Simulation summary

We ran r2SCAN+rVV10 on monoclinic Bi2Ba2O2Te3 in C2/m, no. 12 and found that its ΔEf is -1.58 eV atom⁻¹.
When tetragonal Fe2Sr3O5Br2 in I4/mmm, no. 139 is calculated with r2SCAN+U+rVV10, the energy cost of exfoliation per unit area (ΔE_exf) is 20.1 meV/Å^2.
When cubic HfAu3Te4 in P-43m, no. 215 is calculated with r2SCAN+rVV10 (remark: the crystal is unstable), the energy released on O2 uptake is 9.98 eV per molecule.
We ran r2SCAN+U with independent particles and r2SCAN+U's gap, at long wavelengths on O'3-NaNiO2 in C2/m (gap: own, wavelength: 589, thickness: 500) and found that its independent-particle refractive index in the long-wavelength limit is 2.53 and its zero-frequency birefringence at the independent-particle level is 0.707.
We ran DFT (r2SCAN) on hexagonal ordered ZrSb0.5P0.5 in P6_3/mmc, no. 194 and found that its mean atomic volume is 21.3 Å3/atom.
We ran DFT (r2SCAN) on tetragonal Co3Ti2Sc (001) in P4/mmm, no. 123 and found that its surface energy γ is 2.18 J/m².
We ran r2SCAN+rVV10 on hexagonal K3Sb and found that its crystal density is 2.36 g/cm^3, its energy relative to competing phases is -67 meV per atom and its E_coh per atom is 1.94 eV atom⁻¹. When it is measured, the density is 2.35 g/cm³ (hexagonal, calculated density).
We ran DFT (r2SCAN) on orthorhombic CoPS in Pbca, no. 61 and found that its ΔEf is -0.61 eV atom⁻¹.
When P-AlTi3C is calculated with DFT (r2SCAN), the crystal density is 4.19 g/cm^3, the energy relative to competing phases is -10 meV per atom, the E_coh per atom is 5.72 eV atom⁻¹ and the total DOS at the Fermi energy is 0.53 per eV per atom.
We ran r2SCAN+U on monoclinic Mn2CuBa2F14 in C2/c, no. 15 and found that its mean atomic volume is 14.3 Å3/atom.
We ran r2SCAN+rVV10 on monoclinic ZrSe3 in P2_1/m, no. 11 and found that its mean atomic volume is 24.1 Å3/atom. Measurements on it find a volume of 23.74 Å³/atom (diffraction).
When rhombohedral NiZnLa2O6 in R-3, no. 148 is calculated with r2SCAN+U, the mean atomic volume is 11.5 Å3/atom.
When tetragonal NiCaGe in P4/nmm, no. 129 is calculated with DFT (r2SCAN), the computed bandgap is 0.00 eV.
We ran DFT (r2SCAN) on tetragonal FeMn2B2 in P4/mbm, no. 127 and found that its bulk modulus B is 220 GPa.
When Sr2Sc2(B2O5)(BO3)2 in P-1 is calculated with DFT (r2SCAN), the net spin moment is 0.00 μB/atom.
We ran DFT-PBEsol on orthorhombic PdSrSb in Pnma, no. 62 and found that its computed bandgap is 0.00 eV.
When monoclinic Sc6Te2Se (001) in C2/m, no. 12 is calculated with DFT (r2SCAN), the surface energy γ is 0.86 J/m².
When cubic CrScF6 in Fm-3m, no. 225 is calculated with DFT (r2SCAN) (remark: the magnetic order is undecided), the net spin moment is 0.38 μB/atom.
We ran DFT (r2SCAN) on Mn2Fe3Ga3 in C2/m and found that its net spin moment is 0.33 μB/atom.
We ran DFT (r2SCAN) on V2GaN in P63/mmc (no spin) and found that its bulk modulus B is 185 GPa.
When orthorhombic Zr2Ge in Pnma, no. 62 is calculated with DFT (r2SCAN) (remark: the magnetic order is undecided), the largest atom-resolved magnetic moment is 0.35 μB, the Js is 0.13 T, the spin polarization ratio at the Fermi energy (absolute value) is 15 % and the E(lowest non-FM order) − E(FM) is 2 meV per magnetic atom.
We ran r2SCANh on α-Sn2P2O7 in P2_1/c, no. 14 and found that its mean atomic volume is 15.5 Å3/atom. Measurements on Sn2P2O7 (P-1) find a volume of 15.01 Å³/atom (93 K, diffraction).
We ran hybrid DFT (HSE06) on Mg2GeSiP4 in I-4 and found that its computed minimum direct band gap is 2.10 eV.
We ran r2SCAN+rVV10 on half-Heusler PtScSb and found that its shear elastic modulus is 62 GPa and its elastic modulus (E) is 159 GPa.